{"formula": "spinel ZnFe2O4", "sg": "Fd-3m", "expt.": "highest zone-centre phonon = 647 cm⁻¹ (spinel, 300 K, Raman spectroscopy)", "xc": "revPBE", "remark": "without LO-TO splitting", "ω_max(Γ) [cm⁻¹]": 582}
{"formula": "rock-salt TiN", "sg": "Fm-3m", "xc": "SCAN", "remark": "the same as without the splitting, since it is a metal in SCAN", "highest zone-center phonon frequency with LO-TO splitting [cm⁻¹]": 531}
{"formula": "I₆Pb₅S₂", "sg": "C2/m, No. 12", "expt.": "a = 14.338, b = 4.437, c = 14.552 Å (single crystal, single-crystal X-ray diffraction, on the paper's own axes)", "xc": "r²SCAN", "lattice parameter a [Å]": 14.741, "unit-cell parameter b [Å]": 4.489, "length of lattice vector c [Å]": 14.871, "lattice angle β [deg]": 98.46}
{"formula": "GdCOB (Ca₄GdO(BO₃)₃)", "sg": "Cm, No. 8", "xc": "vdW-DF3-opt2", "bulk modulus B [GPa]": 105}
{"formula": "malayaite (CaO₅SiSn)", "xc": "r2SCAN0", "computed smallest valence-to-conduction band separation at the same k-point [eV]": 6.87}
{"formula": "cotunnite (lead chloride)", "sg": "Pnma, No. 62", "case": "based on the r²SCAN-rVV10 crystal structure", "expt.": "band gap = 4.86 eV (orthorhombic, 5 K, from n=1 and n=2 excitons, assumed hydrogenic, exciton series)", "xc": "G0W0@HSE06", "computed smallest valence-to-conduction band separation at the same k-point [eV]": 5.95}
{"formula": "chromium(II) fluoride (CrF₂)", "sg": "P2₁/c, No. 14", "expt.": "formation enthalpy = -775.3 kJ/mol, or -2.678 eV/atom (monoclinic, 298 K)", "xc": "MS2", "enthalpy of formation [eV/atom]": -2.3}
{"formula": "AlVTe2O8", "sg": "P21/c", "expt.": "volume = 13.05 Å³/atom (298 K, diffraction)", "xc": "rev-vdW-DF2", "average volume per atom [Å3/atom]": 13}
{"formula": "monoclinic gallium oxide", "expt.": "shear modulus = 88 GPa (β, 298 K, Voigt average of measured single-crystal stiffnesses), Young's modulus = 228 GPa (β, single crystal), Poisson's ratio = 0.295 (β, Voigt average from measured single-crystal stiffnesses)", "xc": "BLYP", "G (polycrystalline average) [GPa]": 65.5, "Young's modulus (isotropic average) [GPa]": 171, "ν (polycrystalline)": 0.305, "elastic tensor component C11 [GPa]": 202, "elastic tensor component C12 [GPa]": 106, "elastic tensor component C13 [GPa]": 102}
{"formula": "cubic barium titanate", "expt.": "bulk modulus = 200 GPa (cubic perovskite)", "xc": "r2SCAN0", "bulk modulus B [GPa]": 197}
{"formula": "rutile germanium dioxide", "sg": "P4₂/mnm, No. 136", "expt.": "bulk modulus = 259 GPa (tetragonal)", "xc": "PBE+D3, Reuss's bound, as under hydrostatic pressure", "bulk modulus B [GPa]": 210}
{"formula": "Al₂Co₃O₁₂Si₃ garnet", "xc": "r2SCAN+D4", "elastic tensor component C33 [GPa]": 326, "elastic tensor component C44 [GPa]": 94.9, "elastic tensor component C66 [GPa]": 94.9}